Computed values

compound	symmetry	experiment	functional	remark	atomic volume [Å³/atom]
SnGeSeTe	R3m	-	PET-MAD-S 1.6 (machine-learned potential)	doubtful: it relaxed to a cell whose proportions differ from the given one's by over 8%	29
rhombohedral Br3Cr	-	volume 25.74 Å³/atom (diffraction)	vdW-DF2	-	29
Al3AsP2	No. 44	-	r2SCAN	-	21
Hg2PBr	R3m	-	PET-OMat-S (machine-learned potential)	-	32
Al14NiPt	No. 65	-	PET-OMat-S (machine-learned potential)	-	15
Nb3CN2	Immm	-	PET-OMat-S (machine-learned potential)	-	11
CsNbWO6	Imma	-	PET-MAD-S 1.6+D3(BJ) (machine-learned potential)	-	15
Al2N5Sc3	No. 12	-	MACE-MPA-0 (machine-learned potential)	-	10
Al2C2NbTi3	No. 156	-	SevenNet-l3i5 (machine-learned potential)	-	14
Al3InGa2Se4S2	Cm	-	PBE+D3(BJ)	-	24
CoCuV	No. 44	-	r2SCAN+rVV10	-	11
C2TaTi	No. 166	-	PBEsol	-	10
Ba3N2O12Si6	No. 147	-	PBEsol	-	14
AgCu4Ni	No. 8	-	MACE-MPA-0 (machine-learned potential)	-	13
O3PbS	No. 11	volume 14.77 Å³/atom (diffraction)	r2SCAN	-	15
Al3As4Ga	No. 221	-	PBE	-	19